First-principles data

DFT-PBEsol predicts that Mo5N8W3 in P-6m2, no. 187 (+1.5% uniaxial strain along [0001]) has a volume per atom of 10.0 Å^3/atom. SevenNet-0 (machine-learned potential) predicts that CuRu in P4/mmm, no. 123 has a volume per atom of 13.2 Å^3/atom. DFT-PBEsol predicts that Si4TaTi3 in Pmmm, no. 47 has a volume per atom of 14.5 Å^3/atom. DFT (LDA) gives As2Ga3Sb in I-4m2, no. 119 a volume per atom of 24.0 Å^3/atom. PET-OMAD-S (machine-learned potential) gives dolomite CaMgC2O6 in R-3 (-1.2% biaxial strain in the (0001) plane) a volume per atom of 10.5 Å^3/atom. In experiments on unstrained CaMgC2O6 (R-3), the volume is 10.67 Å³/atom (297 K, diffraction). DFT (r2SCAN) predicts that AlMo2W in P2/m, no. 10 (+0.8% biaxial strain in the (100) plane) has a volume per atom of 15.7 Å^3/atom. SevenNet-l3i5 (machine-learned potential) gives Ge2SrZn2 in I4/mmm, no. 139 (-1% uniaxial strain along [100]) a volume per atom of 21.0 Å^3/atom. DFT-PBEsol gives RbLaSn2S6 in P4/mmm a volume per atom of 24.6 Å^3/atom. DFT-PBE predicts that AlAsP2Sb2 in P3m1, no. 156 has a volume per atom of 31.0 Å^3/atom. PET-OMAD-S (machine-learned potential) gives h-ScN in P63/mmc (started as wurtzite) a volume per atom of 13.1 Å^3/atom. As measured, ScN (Fm-3m) has a volume of 10.94 Å³/atom (diffraction). PET-OMAD-S (machine-learned potential) predicts that BaO3Ta in Pm-3m, no. 221 (+3% biaxial strain in the (111) plane) has a volume per atom of 13.9 Å^3/atom. rVV10 predicts that α-GeSe in Pnma (-2% biaxial strain in the (100) plane) has a volume per atom of 24.3 Å^3/atom. As measured, unstrained GeSe (Pnma) has a volume of 22.57 Å³/atom (diffraction).